CsPrP4O12 (P21/c): theory against experiment

Volume
- calculated, r2SCAN0: 14.3 Å³/atom
- expt.: 14.28 Å³/atom (298 K, diffraction)